celestine (SrSO4) (Pnma) / DFT-PBEsol / electronic permittivity: 2.87
SrGeO3 (Pm-3m) / B3LYP / electronic permittivity: 4.16
rock salt RbI (Fm-3m) / BLYP / electronic permittivity: 2.59 [lab value: electronic permittivity = 2.6]
LiZnPO4 (Cc) / revPBE / electronic permittivity: 2.63
CaFeSi2O6 (C2/c) / DFT-PBEsol / electronic permittivity: 5.02
tetragonal KN3 / r2SCAN+D3 / electronic permittivity: 2.51 [lab value: electronic permittivity = 2.3]
NbSbO4 (Pna21) / DFT-PBE / electronic permittivity: 5.89
YAlO3 (Pnma) / RPBE / electronic permittivity: 4.11 [lab value: electronic permittivity = 3.677 (orthorhombic distorted perovskite (Pbnm), single crystal, along a, 300 K, spectroscopic ellipsometry)]
BN (F-43m) / PBE0 / electronic permittivity: 4.38 [lab value: electronic permittivity = 4.5 (cubic, 300 K)]
alpha-SnSe (Pnma) / r2SCANh / electronic permittivity: 12.0 [lab value: electronic permittivity = 18 (single crystal, along b, 295 K, far-infrared reflectance)]
Bi12GeO20 (I23) / DFT (LDA) / electronic permittivity: 6.54
CdCl2-type NiI2 / revPBE (remark: it relaxed far from the starting structure) / electronic permittivity: 5.19
Ba(N3)2 (P21/m) / DFT (r2SCAN) / electronic permittivity: 2.93
2H-MoSe2 (P63/mmc) / PBE0 / electronic permittivity: 10.5 [lab value: electronic permittivity = 17.1 (2H, in the basal plane, infrared reflectivity)]
Li3BO3 (P21/c) / RPBE / electronic permittivity: 2.58
B1 BaS / r2SCAN+rVV10 / electronic permittivity: 4.41 [lab value: electronic permittivity = 4.64 (rock-salt)]
tetragonal AgGaS2 / PBE0 / electronic permittivity: 5.61 [lab value: electronic permittivity = 5.7 (chalcopyrite)]
3R-CuAlO2 / HSE06+D3 / electronic permittivity: 4.62 [lab value: electronic permittivity = 5.1 (single crystal, in the basal plane, fit to refractive-index dispersion from interference fringes)]
BaEr2ZnO5 (Pnma) / DFT (LDA) / electronic permittivity: 4.60
Ba2ZnSi2O7 (C2/c) / PBE0 / electronic permittivity: 2.87
BaTm2ZnO5 (Pnma) / RPBE / electronic permittivity: 4.45
fluorite CdF2 (Fm-3m) / PBE0 / electronic permittivity: 2.50 [lab value: electronic permittivity = 2.4]
Bi2Mo2O9 (P21/c) / PBE0 / electronic permittivity: 4.47
Ba3MgTa2O9 (P-3m1) / DFT-PBEsol / electronic permittivity: 4.66